Calculated properties

BLYP gives normal spinel MgIn$_{2}$S$_{4}$ (remark: doubtful) a hole effective mass m$_{h}$* harmonically averaged over directions of 0.779 m_0.

GGA-PBEsol predicts that hexagonal ScV$_{2}$N$_{2}$Cl [P$\bar{6}$m2] has a formation energy of -1.22 eV per atom.

GGA-PBE gives a freestanding sheet of ZnAl$_{2}$Se$_{4}$ (in the unit cell of ZnAl$_{2}$S$_{4}$) an ionization potential (IP) of 4.16 eV.

MACE-MPA-0+D3(BJ) (machine-learned potential) gives cubic Ba$_{2}$TiSiO$_{6}$ [Fm$\bar{3}$m] a G$_{VRH}$ of 123.7 GPa, an aggregate Young's modulus Y (VRH) of 306.2 GPa, a c$_{11}$ of 297.9 GPa, a c$_{12}$ of 143.2 GPa, a c$_{44}$ of 169.4 GPa and an isotropic Poisson ratio (VRH) of 0.238.

DFT-LDA gives monoclinic In$_{4}$GaAs$_{3}$Sb$_{2}$ [Cm] ((010) biaxial strain, ε$_{∥}$ = +1.6%, ε$_{⊥}$ = 0) a calculated energy gap of 0.00 eV.

GGA-PBE predicts that monoclinic SiGeN$_{2}$O [Cc] ([100] axis strained uniaxially by -1%) has a lattice constant a of 9.120 angstrom, a b-axis lattice constant of 5.698 angstrom, a lattice parameter c of 5.035 angstrom, a ρ of 3.675 g/cm3, an average nearest-neighbor distance of 1.705 angstrom and a smallest first-neighbour distance of germanium of 1.777 angstrom.

DFT-LDA predicts that trigonal VSe$_{2}$ [P$\bar{3}$m1] has an average volume per atom of 18.1 Å3/atom.

GGA-PBEsol predicts that wurtzite GaSb [P63mc] (remark: doubtful) has a c$_{44}$ of 23.33 GPa, an isotropic Poisson ratio (VRH) of 0.253, a H$_{V}$ (empirical estimate) of 4.383 GPa, a longitudinal wave velocity of the polycrystalline aggregate of 3.971 km s⁻¹, a v$_{t}$ (polycrystal) of 2.282 km s⁻¹ and a θ$_{D}$^el of 247.0 K. Measurements on GaSb (F-43m) find a Knoop hardness of 4.41 GPa, a longitudinal speed of sound of 4.26 km/s (298 K), a transverse speed of sound of 2.52 km/s and a Debye temperature of 266 K. Measurements on GaSb (sphalerite, F-43m) find a Poisson's ratio of 0.3.

rev-vdW-DF2 gives hexagonal VReSe$_{4}$ [P$\bar{6}$m2] an average volume per atom of 19.8 Å3/atom.

DFT-LDA gives a freestanding sheet of InSbTe$_{3}$ (remark: doubtful) an E$_{vac}$ − E$_{CBM}$ of 4.82 eV.

GGA-PBEsol gives K2AgFeF6 [Fm-3m] an average volume per atom of 15.6 Å3/atom.

GGA-PBE predicts that YTi2NbO8 [I-4] (remark: doubtful) has a hole effective mass m$_{h}$* harmonically averaged over directions of 1.961 m_0.

PW91 gives trigonal InGaN$_{2}$ [P3m1] (shear strain of +2.4% between the [0001] and [1$\bar{1}$00] directions) an average electron effective mass of 0.06 m_0.

PBE0@PBE gives MgCdTe2 [P-4m2] (+2.4% uniaxial strain along [001], other dimensions held) a calculated energy gap of 2.83 eV.

PET-OMat-S (machine-learned potential) predicts that rutile NiF$_{2}$ [P4$_{2}$/mnm] ((001) biaxial strain, ε$_{∥}$ = +2.4%, ε$_{⊥}$ = 0) has an elastic strain energy of 9.006 meV atom⁻¹ and an average in-plane stress (σ$_{xx}$ + σ$_{yy}$)/2 (tensile > 0) of 4.855 GPa.

GGA-PBE gives hexagonal close-packed Al an average volume per atom of 16.6 Å3/atom. When Al (Fm-3m) is measured, the volume is 16.60 Å³/atom (diffraction).